1. In3Ga2P3As2 (R3m): MACE-MPA-0 (machine-learned potential) lowest optical phonon at the zone centre (negative if imaginary) 35.35 cm⁻¹
2. In2Ga3BSb6 (Pmm2): DFT (r2SCAN) lowest optical phonon at the zone centre (negative if imaginary) 32.75 cm⁻¹
3. rhombohedral Ga$_5$PAs$_3$Sb (R3m, rhombohedral): GFN1-xTB (tight binding) lowest optical phonon at the zone centre (negative if imaginary) 22.50 cm⁻¹
4. rhombohedral Ba$_2$BN$_2$Br (R$\bar{3}$m, rhombohedral): DFT (PBEsol) lowest optical phonon at the zone centre (negative if imaginary) 39.75 cm⁻¹, mean electronic relative permittivity 3.851, mean lattice thermal conductivity at 300 K 2.915 W/(m K), lattice thermal conductivity across the c axis at 300 K 3.564 W/(m K), lattice thermal conductivity along the c axis at 300 K 1.616 W/(m K), mean lattice thermal conductivity at 300 K with a single isotope of each element 2.932 W/(m K)
5. SiSn (P-6m2): DFT (PBEsol) lowest optical phonon at the zone centre (negative if imaginary) 43.26 cm⁻¹, mean lattice thermal conductivity at 300 K 48.86 W/(m K), lattice thermal conductivity across the c axis at 300 K 53.91 W/(m K), lattice thermal conductivity along the c axis at 300 K 38.75 W/(m K), mean lattice thermal conductivity at 300 K with a single isotope of each element 56.10 W/(m K)
6. orthorhombic MoS$_3$ (Pbcn, orthorhombic): DFT (r2SCAN) (remark: doubtful) lowest optical phonon at the zone centre (negative if imaginary) 22.90 cm⁻¹
7. Co2Al3 (P-3m1): optB88-vdW lowest optical phonon at the zone centre (negative if imaginary) 192.9 cm⁻¹
8. wurtzite BeO, (10$\bar{1}$0) biaxial strain, ε = -1%: DFT (r2SCAN) lowest optical phonon at the zone centre (negative if imaginary) 339.0 cm⁻¹, mean lattice thermal conductivity at 300 K 383.8 W/(m K), lattice thermal conductivity across the c axis at 300 K 381.6 W/(m K), lattice thermal conductivity along the c axis at 300 K 388.2 W/(m K), mean lattice thermal conductivity at 300 K with a single isotope of each element 392.8 W/(m K); vs lab value: unstrained BeO (P63mc): thermal conductivity = 370 W/(m K) (300 K); unstrained BeO (bromellite, P63mc): thermal conductivity = 370 W/(m K) (in the basal plane); unstrained BeO (wurtzite, P63mc): thermal conductivity = 250 W/(m K) (ceramic)
9. rhombohedral Zn$_4$SeTe$_3$ (R$\bar{3}$m, rhombohedral): DFT (r2SCAN) lowest optical phonon at the zone centre (negative if imaginary) -56.91 cm⁻¹
10. pyrite-type SiO$_2$, under 6 GPa pressure: BKS (force field) lowest optical phonon at the zone centre (negative if imaginary) 306.7 cm⁻¹
11. cubic Tl$_2$MoNaF$_6$ (Fm$\bar{3}$m, cubic), +2% biaxial strain parallel to (111), zero out-of-plane strain: DFT (PBEsol) lowest optical phonon at the zone centre (negative if imaginary) -45.03 cm⁻¹
12. monoclinic GaInAgMg (Cm, monoclinic): MACE-MPA-0 (machine-learned potential) lowest optical phonon at the zone centre (negative if imaginary) 79.96 cm⁻¹
13. rhombohedral Cd$_5$SSe$_3$Te (R3m, rhombohedral), +2.4% uniaxial strain parallel to [11$\bar{2}$0]: Stillinger-Weber (force field) lowest optical phonon at the zone centre (negative if imaginary) 37.78 cm⁻¹
14. tetragonal Nb$_4$Ta$_3$ (I4/mmm, tetragonal), (110) biaxial strain, ε = -1.5%: DFT (r2SCAN) lowest optical phonon at the zone centre (negative if imaginary) 33.79 cm⁻¹
15. CaNiRuSi2 (I-4m2): DFT (r2SCAN) lowest optical phonon at the zone centre (negative if imaginary) 194.8 cm⁻¹
16. Ga2Al4N3As3 (Cm), +0.8% uniaxial strain along [100]: PET-MAD-S 1.6 (machine-learned potential) lowest optical phonon at the zone centre (negative if imaginary) 53.52 cm⁻¹
17. tetragonal NiFe$_2$Mn$_2$ (I4mm, tetragonal): DFT (r2SCAN) lowest optical phonon at the zone centre (negative if imaginary) 106.2 cm⁻¹
18. rhombohedral GePTe$_3$ (R$\bar{3}$, rhombohedral): PET-OMAD-S+D3(BJ) (machine-learned potential) lowest optical phonon at the zone centre (negative if imaginary) -32.98 cm⁻¹
19. orthorhombic BaCsBr$_3$ (Pnma, orthorhombic), in the unit cell of CsPbBr$_3$: DFT (r2SCAN) lowest optical phonon at the zone centre (negative if imaginary) 13.13 cm⁻¹
20. tetragonal AlPdRh$_2$ (P4/mmm, tetragonal): MACE-MPA-0 (machine-learned potential) lowest optical phonon at the zone centre (negative if imaginary) 92.12 cm⁻¹
21. rhombohedral RhY$_2$ (R$\bar{3}$m, rhombohedral), in the unit cell of La$_2$Rh: DFT (r2SCAN) (remark: doubtful: it relaxed to a cell whose proportions differ from the given one's by over 8%) lowest optical phonon at the zone centre (negative if imaginary) 111.8 cm⁻¹
22. cubic SnInAs (F$\bar{4}$3m, cubic): DFT (PBEsol) lowest optical phonon at the zone centre (negative if imaginary) 58.01 cm⁻¹
23. cubic SnCo$_2$Sc (Fm$\bar{3}$m, cubic): DFT (r2SCAN) lowest optical phonon at the zone centre (negative if imaginary) 184.3 cm⁻¹
24. SnGe (P3m1): DFT (PBEsol) lowest optical phonon at the zone centre (negative if imaginary) 33.82 cm⁻¹
25. rhombohedral InYSc$_6$O$_{12}$ (R$\bar{3}$, rhombohedral), in the unit cell of Sc$_6$YGaO$_{12}$: DFT (PBEsol) lowest optical phonon at the zone centre (negative if imaginary) 102.8 cm⁻¹
26. MgBeGe2P4 (I-4): DFT (r2SCAN) lowest optical phonon at the zone centre (negative if imaginary) 124.3 cm⁻¹
27. L12 InPt$_3$, +2.25% [111] uniaxial strain, lateral dimensions fixed: PET-OMAD-S (machine-learned potential) lowest optical phonon at the zone centre (negative if imaginary) 97.68 cm⁻¹
28. monoclinic GeTiO$_4$ (Cc, monoclinic), (100) biaxial strain, ε = -1%: DFT (PBEsol) lowest optical phonon at the zone centre (negative if imaginary) 16.26 cm⁻¹
29. orthorhombic AuRhWV (Pmmm, orthorhombic): hybrid DFT (HSE06) lowest optical phonon at the zone centre (negative if imaginary) 66.63 cm⁻¹
30. Lu2ZnTiO6 (R-3), on the lattice of La2ZnTiO6: DFT (PBEsol) lowest optical phonon at the zone centre (negative if imaginary) 105.5 cm⁻¹, mean electronic relative permittivity 5.283, long-wavelength refractive index (mean over directions) 2.299, birefringence (extraordinary less ordinary index) 0.017
31. MgCaO2 (R-3m): DFT (r2SCAN) lowest optical phonon at the zone centre (negative if imaginary) 211.1 cm⁻¹, mean electronic relative permittivity 3.384, long-wavelength refractive index (mean over directions) 1.839, birefringence (extraordinary less ordinary index) -0.002
32. cubic AuPd$_4$Hf (F$\bar{4}$3m, cubic): MACE-MPA-0 (machine-learned potential) lowest optical phonon at the zone centre (negative if imaginary) -60.19 cm⁻¹